tetragonal Sr₂HFCl₂ (P-4m2); r2SCAN; V/N: 19.7 A^3/atom
Ba2SrZn3O6 (C2); r²SCAN+D3(BJ); V/N: 16.0 A^3/atom
orthorhombic MoW₃ (Immm), under biaxial strain of +1% in the (010) plane; r²SCAN+SOC; V/N: 16.0 A^3/atom
tetragonal MnCo₂InGa₂ (I4/mmm); SevenNet-l3i5 (machine-learned potential); V/N: 14.0 A^3/atom
scheelite-type BaMoO4 (I41/a), -0.75% biaxial strain in the (001) plane; vdW-DF3-opt1; V/N: 16.2 A^3/atom; vs expt.: unstrained BaMoO4 (I41/a): volume 16.67 Å³/atom (298 K, diffraction)
rhombohedral GaN (R3m); HSE06; V/N: 11.4 A^3/atom; vs expt.: GaN (P63mc): volume 11.52 Å³/atom (diffraction)
monoclinic HfH₂S₂ (C2/m); rVV10; V/N: 19.1 A^3/atom
CsCl-type CoSi (Pm-3m); MS-B86bl; V/N: 10.6 A^3/atom
cubic VFeCoSn (F-43m); AM05; V/N: 12.9 A^3/atom
monoclinic TiHfTaGe₆ (P2); HSE06; V/N: 16.3 A^3/atom
MgZnSSe (R3m), at 1.5 GPa; r2SCAN; V/N: 22.2 A^3/atom
monoclinic Ta₄NiIr₇ (C2/m), under biaxial strain of +1% in the (001) plane; r2SCAN; V/N: 15.1 A^3/atom
trigonal ReMoS₃Te (P3m1); optPBE-vdW; V/N: 20.2 A^3/atom
tetragonal KTlH₂Br₄ (I422); vdW-DF2; V/N: 30.4 A^3/atom
rhombohedral LaInTe₂ (R3m), +1% axial strain in the [11-20] direction; LDA; V/N: 34.8 A^3/atom
HfTiSe2Te2 (P-3m1), +1.5% uniaxial strain along [11-20]; optB88-vdW; V/N: 27.0 A^3/atom
tetragonal ZnBeSe₂ (I-42d); r²SCAN+D3(BJ)-ATM; V/N: 19.5 A^3/atom
SnGeSeTe (P21/m), +2% uniaxial strain along [010]; rVV10; V/N: 30.0 A^3/atom
tetragonal SrPd₂Sn₂ (I4/mmm); TM; V/N: 23.3 A^3/atom
WO3 (Pbcm); PBEsol; V/N: 13.9 A^3/atom; vs expt.: WO3 (P21/c): volume 13.24 Å³/atom (diffraction)
tetragonal KCs₄CuO₂Se (P4/mmm); PBEsol; V/N: 33.4 A^3/atom
ZnInGaTe3S (P1); PBEsol; V/N: 28.8 A^3/atom
rock-salt MgSe (Fm-3m), -1% uniaxial strain along [111]; PBEsol; V/N: 20.1 A^3/atom
FrYSe2 (R-3m), -0.8% uniaxial strain along [11-20]; PBEsol; V/N: 31.9 A^3/atom
hexagonal Nb₄ZnGeC₂ (P-6m2); PBEsol; V/N: 14.2 A^3/atom
Ca2OS (R-3m); PET-OMat-S (machine-learned potential); V/N: 18.4 A^3/atom
orthorhombic LiTiZnGa (Pmmm); HSEsol; V/N: 14.7 A^3/atom
Hg3ZnS4 (P-43m); MS1; V/N: 24.5 A^3/atom
monoclinic ZrReSn₂S₈ (C2/m); r²SCAN+D3(BJ)-ATM+SOC; V/N: 22.7 A^3/atom
rhombohedral Al₃B₂NP₄ (R3m); HSE06; V/N: 14.6 A^3/atom
monoclinic AlInGa₂O₆ (Cm); HSE06+D3(BJ); V/N: 10.8 A^3/atom
monoclinic MgCd₃SeTe₂S (Pm); r2SCAN; V/N: 30.5 A^3/atom